DFT results

r2SCAN run on TaNbC2 [Pmmn] finished: density of states N(E) averaged over approximately EF ± 0.2 eV = 0.316 states/eV per atom, Voigt–Reuss–Hill shear modulus = 236.8 GPa, Young's modulus (Voigt–Reuss–Hill average) = 571.3 GPa, Voigt-Reuss-Hill Poisson ratio ν_VRH = 0.206, vL (polycrystal) = 7.613 km/s, vt (polycrystal) = 4.632 km/s
HSE06 run on InAg [#11] finished: density of states N(E) averaged over approximately EF ± 0.2 eV = 0.263 states/eV per atom, mean carrier speed at the Fermi energy = 11.64 10⁵ m/s
PBEsol run on L12 Pt3Ni [Pm-3m], +6.75% shear strain between [110] and [001] finished: density of states N(E) averaged over approximately EF ± 0.2 eV = 1.540 states/eV per atom, mean carrier speed at the Fermi energy = 2.945 10⁵ m/s, spin polarization near the Fermi level = -41.97 %, maximum atom-resolved spin moment = 0.696 Bohr magnetons, shear stress component = 8.130 GPa
optB88-vdW run on GaRuMg [#47], ε_biax = +0.8% in the (100) plane finished: density of states N(E) averaged over approximately EF ± 0.2 eV = 0.607 states/eV per atom, mean carrier speed at the Fermi energy = 4.435 10⁵ m/s, ΔE vs. the undeformed cell = 0.963 meV atom⁻¹, average in-plane stress (σxx + σyy)/2 (tensile > 0) = 1.050 GPa
LDA (VWN) run on TiIrCu [Cmcm], at 7.5 GPa finished: density of states N(E) averaged over approximately EF ± 0.2 eV = 0.524 states/eV per atom
r2SCAN run on TaNbSi2C4 [#156], under uniaxial strain of -1.6% in the [11-20] direction finished: density of states N(E) averaged over approximately EF ± 0.2 eV = 0.354 states/eV per atom, ΔE vs. the undeformed cell = 3.565 meV atom⁻¹, uniaxial stress (+ tensile, − compressive) = -5.737 GPa
r²SCAN+rVV10 run on AlZnAgSc [#216], ε_biax = +3% in the (001) plane (remark: doubtful: the average over energy may be far from the value at the Fermi level itself, and can even change the other way) finished: density of states N(E) averaged over approximately EF ± 0.2 eV = 0.305 states/eV per atom
LDA (VWN) run on NiIrGe4 [#123] finished: density of states N(E) averaged over approximately EF ± 0.2 eV = 0.313 states/eV per atom
r2SCAN run on dhcp Pd [P63/mmc], -0.8% uniaxial strain along [11-20] finished: density of states N(E) averaged over approximately EF ± 0.2 eV = 2.073 states/eV per atom, mean carrier speed at the Fermi energy = 2.422 10⁵ m/s, ΔE vs. the undeformed cell = 0.242 meV atom⁻¹, uniaxial stress (+ tensile, − compressive) = -0.844 GPa
PBEsol run on D019 MoRh3 [P63/mmc] finished: density of states N(E) averaged over approximately EF ± 0.2 eV = 0.801 states/eV per atom
r2SCAN run on CoRhTa2 [#123] finished: density of states N(E) averaged over approximately EF ± 0.2 eV = 0.859 states/eV per atom, isotropically averaged Drude plasma energy = 6.093 eV, ab-plane unscreened plasma frequency = 6.514 eV, ħω_p,c = 5.150 eV, (ρλ)_avg over directions = 7.209 10⁻¹⁶ Ω m², bulk resistivity × MFP, basal plane = 6.531 10⁻¹⁶ Ω m²
vdW-DF3-opt1 run on ordered Ba2Zn0.5Cd0.5 [#65] finished: density of states N(E) averaged over approximately EF ± 0.2 eV = 1.071 states/eV per atom
HSE06 run on CrHf2N3 [#71], ε_biax = -1.5% in the (001) plane finished: density of states N(E) averaged over approximately EF ± 0.2 eV = 0.169 states/eV per atom, spin polarization near the Fermi level = -11.55 %, maximum atom-resolved spin moment = 2.904 Bohr magnetons, ΔE vs. the undeformed cell = 8.435 meV atom⁻¹, average in-plane stress (σxx + σyy)/2 (tensile > 0) = -8.476 GPa
r2SCAN run on full-Heusler SnCo2Sc, under 5 GPa pressure finished: density of states N(E) averaged over approximately EF ± 0.2 eV = 0.369 states/eV per atom, mean carrier speed at the Fermi energy = 4.652 10⁵ m/s, spin polarization near the Fermi level = 45.17 %, maximum atom-resolved spin moment = 0.841 Bohr magnetons [experiment: SnCo2Sc (Fm-3m) at ambient pressure: ordered moment = 0.55 μB (for Co, magnetization at 5 K)]
HSE06 run on PdMo3 [#223] finished: density of states N(E) averaged over approximately EF ± 0.2 eV = 0.688 states/eV per atom
optPBE-vdW run on AuCuDy2 [#225], shear strain of +4.5% between the [110] and [001] directions finished: density of states N(E) averaged over approximately EF ± 0.2 eV = 4.500 states/eV per atom, mean carrier speed at the Fermi energy = 0.876 10⁵ m/s, spin polarization near the Fermi level = -86.25 %, maximum atom-resolved spin moment = 4.524 Bohr magnetons, ΔE vs. the undeformed cell = 4.891 meV atom⁻¹, shear stress component = 1.487 GPa
HSEsol run on LiMoTa2 [#123], same cell size and shape as Ta2MoZn finished: density of states N(E) averaged over approximately EF ± 0.2 eV = 0.625 states/eV per atom, mean carrier speed at the Fermi energy = 4.787 10⁵ m/s
GAM run on IrTi [#65], ε_biax = +0.75% in the (001) plane finished: density of states N(E) averaged over approximately EF ± 0.2 eV = 0.865 states/eV per atom, mean carrier speed at the Fermi energy = 3.556 10⁵ m/s, ΔE vs. the undeformed cell = 1.337 meV atom⁻¹, average in-plane stress (σxx + σyy)/2 (tensile > 0) = 3.255 GPa
r2SCAN run on Ir3Ru3MoTa [#187] finished: density of states N(E) averaged over approximately EF ± 0.2 eV = 0.695 states/eV per atom
BLYP run on LaAlGe [P6/mmm], on the lattice of LaGaGe finished: density of states N(E) averaged over approximately EF ± 0.2 eV = 0.316 states/eV per atom
HSE06 run on barium diazenide [#15] finished: density of states N(E) averaged over approximately EF ± 0.2 eV = 0.366 states/eV per atom
WC run on Hf3ZrC2N2 [P4mm], on the lattice of Hf3TiC2N2 finished: density of states N(E) averaged over approximately EF ± 0.2 eV = 0.195 states/eV per atom
r2SCAN run on Ir2BaBAs [#107] finished: density of states N(E) averaged over approximately EF ± 0.2 eV = 0.273 states/eV per atom, isotropically averaged Drude plasma energy = 2.586 eV, ab-plane unscreened plasma frequency = 2.529 eV, ħω_p,c = 2.696 eV, (ρλ)_avg over directions = 32.92 10⁻¹⁶ Ω m², bulk resistivity × MFP, basal plane = 34.76 10⁻¹⁶ Ω m²
r2SCAN run on Pt3Mg3Ge [#166], same cell size and shape as Mg3Rh3Ge finished: density of states N(E) averaged over approximately EF ± 0.2 eV = 0.363 states/eV per atom
PBEsol run on ZrZnGa [C2/m], on the lattice of ZrAuGa finished: density of states N(E) averaged over approximately EF ± 0.2 eV = 0.371 states/eV per atom, isotropically averaged Drude plasma energy = 3.228 eV, (ρλ)_avg over directions = 21.97 10⁻¹⁶ Ω m²
r2SCAN run on Lu4N3 [#139], same cell size and shape as Y4N3 finished: density of states N(E) averaged over approximately EF ± 0.2 eV = 0.338 states/eV per atom
HSE06 run on CuAu2Ta [#99] finished: density of states N(E) averaged over approximately EF ± 0.2 eV = 0.510 states/eV per atom
v2-sregTM run on BaIrNiAs2 [I-4m2] finished: density of states N(E) averaged over approximately EF ± 0.2 eV = 0.919 states/eV per atom
MS0 run on Mg4RhCu3 [P4/mmm] finished: density of states N(E) averaged over approximately EF ± 0.2 eV = 0.418 states/eV per atom
mBEEF run on PdPtRhSc [#47] finished: density of states N(E) averaged over approximately EF ± 0.2 eV = 0.902 states/eV per atom, mean carrier speed at the Fermi energy = 3.955 10⁵ m/s
r2SCAN run on CuPdSrGe2 [#119] finished: density of states N(E) averaged over approximately EF ± 0.2 eV = 0.449 states/eV per atom, isotropically averaged Drude plasma energy = 5.504 eV, ab-plane unscreened plasma frequency = 5.152 eV, ħω_p,c = 6.148 eV, (ρλ)_avg over directions = 12.04 10⁻¹⁶ Ω m², bulk resistivity × MFP, basal plane = 12.71 10⁻¹⁶ Ω m²
r2SCAN run on Sc4AsSe3 [#65], ε_biax = +2% in the (001) plane finished: density of states N(E) averaged over approximately EF ± 0.2 eV = 0.487 states/eV per atom, ΔE vs. the undeformed cell = 7.928 meV atom⁻¹, average in-plane stress (σxx + σyy)/2 (tensile > 0) = 3.045 GPa